MoReS2Se2 [Cm] by rev-vdW-DF2 -> average volume per atom 19.1 Å³/atom
BaSrPt2As2 [P-6m2], 2 + 2 superlattice by PET-OMAD-S (machine-learned potential) -> average volume per atom 24.3 Å³/atom
CsRbBr2 [P4/mmm], 4 + 4 superlattice by r²SCAN -> average volume per atom 37.8 Å³/atom
Hf2N [P42/mnm] by GGA-PBE -> average volume per atom 15.6 Å³/atom
InGaAl2P4 [P-4m2], 2 + 2 superlattice by PET-MAD-S 1.6 (machine-learned potential) -> average volume per atom 21.7 Å³/atom
Mg2S2SeTeZn2 [Pm], superlattice with a 1 + 1 repeat by GGA-PBE -> average volume per atom 24.8 Å³/atom
BiGaInSb [R3m], superlattice with a 2 + 2 repeat by PET-MAD-S 1.6 (machine-learned potential) -> average volume per atom 33.6 Å³/atom
Ba2CoAgAs2 [Pmm2] by MACE-MPA-0 (machine-learned potential) -> average volume per atom 26.8 Å³/atom
Nb3Hg [Pm-3n] by LDA -> average volume per atom 17.5 Å³/atom
Hf2Co4SiGe [P4/mmm], 1 + 1 superlattice by LDA -> average volume per atom 12.6 Å³/atom
bcc V by r²SCAN -> average volume per atom 13.3 Å³/atom [experiment: volume 13.89 Å³/atom (diffraction)]
ordered Si0.5Ge0.5 [Pmma], superlattice with a 2 + 2 repeat by Tersoff (force field) -> average volume per atom 21.3 Å³/atom